Crystal, Symmetry, Functional, Result, expt.
ScIr3B, Pm-3m, r2SCAN meta-GGA, mean atomic volume 14.0 Å³/atom, volume = 12.79 Å³/atom (diffraction)
AlGaN2(010) (Pmc2_1) [wurtzite (10-10)]/As2Te3(100) (C2/m) junction, -, r²SCAN+rVV10 with HSE06 band edges, VBM of AlGaN2 relative to As2Te3 -1.46 eV; CBM of AlGaN2 relative to As2Te3 2.26 eV, -
Ba4Sb2O(001) (I4/mmm)/HfO2(010) (Pbca) junction, -, r²SCAN+rVV10 with HSE06 band edges, VBM of Ba4Sb2O relative to HfO2 4.56 eV; CBM of Ba4Sb2O relative to HfO2 -0.491 eV, -
"GeSn (Sn fraction 0.0625)/MgSSe (Se fraction 0.875) interface, coherently strained to (110)-oriented In0.3125Ga0.6875As", -, HSE06 + spin-orbit coupling, VBM of Ge0.9375Sn0.0625 relative to MgS0.125Se0.875 2.65 eV; theoretical bandgap of Ge0.9375Sn0.0625 0.181 eV; theoretical bandgap of MgS0.125Se0.875 3.58 eV, -